K2SbCl3F2 (P212121): calculated and measured properties

Volume
- measured: 24.95 Å³/atom (296 K, diffraction)
- calculated, r²SCAN: 25.01 Å³/atom